1. ScCo2Zr (space group Fm-3m): HSE03 density of states within about 0.2 eV of the Fermi level 0.410 states/eV per atom, spin polarisation near the Fermi level 30.06 %, largest spin moment on one atom 1.571 μB
2. YRhNi (space group Imma): PBEsol (remark: without LO-TO splitting) highest zone-center phonon frequency 279 cm-1
3. PdPt7Si4 (space group I-42m, tetragonal): HSE06 density of states within about 0.4 eV of the Fermi level 0.211 states/eV per atom
4. Ba3CaFe2O9 (space group P-3m1, trigonal): r²SCAN (remark: not the ground state) mean electron effective mass 0.59 m_e
5. La4GePTe2 (space group P2/m, monoclinic): HSE06 elastic Debye temperature 259.4 K
6. CaLa2Li3 (space group P4/mmm, tetragonal): PBEsol elastic constant C33 29.07 GPa, elastic constant C44 19.37 GPa, Poisson's ratio (Hill average) 0.255, longitudinal speed of sound in a polycrystal 3.377 km/s, transverse speed of sound in a polycrystal 1.936 km/s, elastic Debye temperature 209.7 K
7. Nb2AsP (space group R3m, rhombohedral): PBEsol density of states within about 0.2 eV of the Fermi level 0.798 states/eV per atom, mean Fermi velocity 4.460 10⁵ m/s, shear modulus (Hill average) 72.67 GPa, Young's modulus (Hill average) 191.2 GPa, elastic constant C11 241.4 GPa, elastic constant C12 97.81 GPa
8. CoPt8 (space group I4/mmm): TM net magnetic moment 0.40 μB/atom
9. Au4Si (space group I-42m, tetragonal), uniaxial strain ∥ [110]: -4.5%: LDA volume 17.1 Å³/atom
10. Rb4KH5 (space group R-3m, rhombohedral): PET-MAD-S 1.6+D3(BJ) (machine-learned potential) volume 25.0 Å³/atom
11. MgAlGaSnAs4 (space group I-4, tetragonal), under an applied pressure of 4 GPa: N12 volume 23.2 Å³/atom
12. ferroelectric lithium tantalate (space group R3c, rhombohedral), -1.6% (10-10) biaxial strain: PBEsol volume 10.3 Å³/atom; vs observed: unstrained LiTaO3 (R3c): volume = 10.57 Å³/atom (293 K, diffraction)